DFT results

PbAlCd<sub>2</sub>NbTi<sub>3</sub>C<sub>2</sub> (space group R-3m); r²SCAN+rVV10; formation enthalpy: -0.53 eV per atom
AlPd<sub>4</sub>Ca(0001) surface (space group P6/mmm); r2SCAN meta-GGA; specific surface energy: 1.39 J/m²
Os<sub>2</sub>Re<sub>2</sub>ZrY (space group Cmc2<sub>1</sub>); r2SCAN meta-GGA; bulk elastic modulus: 241 GPa
TiO<sub>2</sub>(B); r²SCAN+U; density: 3.70 g/cc; formation energy with respect to competing phases: 7 meV atom⁻¹ [observed: density 3.73 g/cm³ (TiO2(B), monoclinic)]
CoTa<sub>3</sub>Ge<sub>2</sub>C (space group Fd-3m); r2SCAN meta-GGA; volume: 13.7 Å³ per atom
Ir<sub>2</sub>Mo (space group Immm); r2SCAN meta-GGA; net magnetic moment μ: 0.00 μ_B/atom
Hf<sub>4</sub>N(0001) surface (space group P-3m1); r2SCAN meta-GGA; specific surface energy: 1.92 J/m²
OsTe2 (space group Pnnm); HSE06 hybrid DFT; calculated energy gap: 1.13 eV
LaInSeS2 (space group Pnma); r²SCAN+rVV10; net magnetic moment μ: 0.00 μ_B/atom
low-temperature lawsonite CaAl<sub>2</sub>Si<sub>2</sub>O<sub>7</sub>(OH)<sub>2</sub>·H<sub>2</sub>O (space group Pna2<sub>1</sub>); r2SCAN meta-GGA; formation enthalpy: -2.57 eV per atom [observed: CaAl2Si2O8(H2O)2 (lawsonite, Cmcm): formation enthalpy -1162.6 kcal/mol]
Zn<sub>3</sub>BeCa<sub>2</sub>P<sub>4</sub> (space group P2<sub>1</sub>/m); r2SCAN meta-GGA; bulk elastic modulus: 77 GPa
CdVTa<sub>2</sub>P<sub>2</sub>S<sub>2</sub> (space group R-3m); r2SCAN meta-GGA; density: 7.54 g/cc; formation energy with respect to competing phases: 108 meV atom⁻¹; cohesive energy of the solid: 5.23 eV per atom; total density of states (TDOS) at E<sub>F</sub>: 0.33 per eV per atom
AlYN<sub>2</sub> (space group Pnma); r2SCAN meta-GGA; modulus of elasticity in shear: 113 GPa; Young's modulus: 279 GPa
Mn2B (space group P4/nmm); r2SCAN meta-GGA; bulk elastic modulus: 105 GPa
NdB<sub>6</sub> (space group Pm-3m), temperature: 1600; PET-OMat, by classical dynamics; linear thermal expansivity α averaged over 300–1600 K in MD with a foundation potential: 10.4 ×10⁻⁶ K⁻¹
UN (space group R-3m); r2SCAN meta-GGA; volume: 14.8 Å³ per atom [observed: UN (Fm-3m): volume 14.56 Å³/atom (diffraction)]